DFT results

- cubic platinum silicide (PtSi) (space group F-43m): GGA-PBE density of states within about 0.2 eV of the Fermi level 0.412 states/eV per atom, mean Fermi velocity 9.462 10⁵ m/s, shear modulus (Hill average) 3.13 GPa, Young's modulus (Hill average) 9.31 GPa, energy relative to the Pnma structure 261.6 meV/atom
- rhombohedral Sn2SiC2 (space group R3m): GGA-PBEsol (remark: doubtful) density of states within about 0.2 eV of the Fermi level 0.268 states/eV per atom
- orthorhombic cadmium antimonide (CdSb) (space group Pbca): LDA volume 27.6 Å³/atom; vs experiment: volume 28.46 Å³/atom (diffraction)
- Pt3TeSSe4, sheet, +1.6% uniaxial strain along a shortest lattice vector, other dimensions held: GGA-PBEsol mean distance to the nearest neighbour 2.480 Å, height between the outermost atoms 2.894 Å, shortest distance from Pt to its first shell of neighbours 2.394 Å, longest distance from Pt to its first shell of neighbours 2.636 Å
- monoclinic TiGeN2O (space group Cc), under +0.75% shear between [001] and [100]: WC (remark: doubtful) mean electron effective mass 2.16 m_e
- orthorhombic LaScO3 (space group Pnma), +4.5% strain along the [100] axis, no transverse cell relaxation: r²SCAN lowest optical phonon at the zone centre (negative if imaginary) 83.72 cm⁻¹
- NiCuAl (space group I4mm), +2% biaxial strain in the (100) plane: LDA (VWN) density of states within about 0.2 eV of the Fermi level 0.446 states/eV per atom, mean Fermi velocity 6.362 10⁵ m/s
- Pb2SbTaO6 (space group Pmm2), at 1.5 GPa: GGA-PBE (remark: doubtful) hole mass (harmonic mean over directions) 1.221 m_e
- rhombohedral In3Ga2P3As2 (space group R3m), 1 GPa: r²SCAN+D4 volume 24.0 Å³/atom
- L10 NiPt: GGA-PBE net magnetic moment 0.56 μB/atom; vs experiment: Ni0.5Pt0.5 (alloy, Fm-3m): saturation moment per atom 0.22 μB (average moment per atom)
- orthorhombic Pd-Bi-Cu-Sn compound Pd3Bi2CuSn2 (space group Pmm2): MACE-MPA-0 (machine-learned potential) volume 21.8 Å³/atom
- trigonal praseodymium oxide (Pr2O3) (space group P-3m1): GGA-PBEsol net magnetic moment 0.80 μB/atom
- trigonal CdHgSeTe (space group P3m1): GGA-PBEsol lattice constant a 4.460 Å, lattice constant c 7.290 Å, density 6.871 g/cm³, mean distance to the nearest neighbour 2.683 Å
- cubic PbCaZrHfO6 (space group F-43m), constrained to the PbCaZrTiO6 lattice: GGA-PBEsol theoretical band gap 3.14 eV
- orthorhombic strontium magnesium boride (SrMgB8) (space group Pmn21): r²SCAN (remark: doubtful: it includes the strain energy of another functional's geometry) formation energy -0.16 eV/atom
- orthorhombic magnesium zinc selenide (Mg3Zn2Se5) (space group Immm): PBE+D3(BJ) formation energy -0.98 eV/atom
- rhombohedral scandium indium oxide (ScIn3O6) (space group R3), (0001)-plane biaxial strain: -0.8%: LAK mean electron effective mass 0.30 m_e
- tetragonal barium scandium niobium oxide (Ba2ScNbO6) (space group P4/mmm), uniaxially strained by +3% along [110]: GGA-PBEsol (remark: doubtful) mean electron effective mass 0.44 m_e
- monoclinic In2AlNSb2 (space group Cm): GGA-PBEsol volume 24.9 Å³/atom
- rock-salt HfC: LDA density of states within about 0.2 eV of the Fermi level 0.144 states/eV per atom, shear modulus (Hill average) 199.7 GPa, Young's modulus (Hill average) 480.3 GPa, elastic constant C11 585.1 GPa, elastic constant C12 111.1 GPa, elastic constant C44 178.1 GPa; vs experiment: shear modulus 193 GPa (B1 NaCl), Young's modulus 410 GPa (ceramic), C11 500 GPa (B1 NaCl, 298 K), C12 114 GPa (B1 NaCl, 298 K), C44 180 GPa
- monoclinic magnesium zinc oxide (MgZnO2) (space group Cm), (010)-plane biaxial strain: -0.5%: SevenNet-0 (machine-learned potential) energy relative to the unstrained cell 0.325 meV/atom, mean in-plane stress, positive in tension -0.844 GPa
- rhombohedral B2NP (space group R3m), (0001)-plane biaxial strain: +1.5%: optB88-vdW energy relative to the unstrained cell 6.186 meV/atom, mean in-plane stress, positive in tension 7.197 GPa
- tetragonal SiO2 (space group I-4m2), (100)-plane biaxial strain: -1.5%: GGA-PBEsol energy relative to the unstrained cell 3.742 meV/atom, mean in-plane stress, positive in tension -1.721 GPa
- tetragonal chromium osmium oxide (CrOsO6) (space group P4/mbm), (001)-plane biaxial strain: -0.5%: GGA-PBEsol volume 11.8 Å³/atom
- copper tin oxide (CuSn3O4), 2D sheet, uniaxial strain of +3% in the sheet plane, transverse to the shortest primitive vector: GGA-PBEsol theoretical band gap 0.00 eV
- Cu3SSe2 (space group P4/nmm): rev-vdW-DF2 volume 18.2 Å³/atom
- monoclinic Mn-Fe-Pt compound MnFe2Pt3 (space group P2/m): PET-OMat-S (machine-learned potential) shear modulus (Hill average) 78.37 GPa, Young's modulus (Hill average) 205.1 GPa, Poisson's ratio (Hill average) 0.308, longitudinal speed of sound in a polycrystal 4.407 km/s, transverse speed of sound in a polycrystal 2.321 km/s, elastic Debye temperature 318.3 K
- orthorhombic cadmium gallium tantalum arsenide (Cd2GaTaAs4) (space group Pmm2): rev-vdW-DF2 (remark: doubtful: the pseudopotential, basis or grid may have caused an error) lowest optical phonon at the zone centre (negative if imaginary) -149.4 cm⁻¹
- Fe3CoPt4Ni4 (space group Pmm2): GGA-PBE density of states within about 0.4 eV of the Fermi level 0.928 states/eV per atom, spin polarisation near the Fermi level -52.76 %, largest spin moment on one atom 3.078 μB
- cubic strontium calcium tin oxide (SrCaSn2O6) (space group Fm-3m), 7.5 GPa: GGA-PBEsol lattice constant a 7.958 Å, density 6.077 g/cm³, mean distance to the nearest neighbour 2.154 Å, shortest distance from Sn to its first shell of neighbours 1.989 Å, longest distance from Sn to its first shell of neighbours 1.989 Å, change in volume -4.130 %
- TaSbS5 (space group Cmcm): SevenNet-0 (machine-learned potential) volume 34.5 Å³/atom
- LiZnP (space group F-43m), +2.25% uniaxial strain along [110], other dimensions held: GGA-PBEsol static dielectric constant 15.9; vs experiment: unstrained LiZnP (zincblende, F-43m): static permittivity 9.6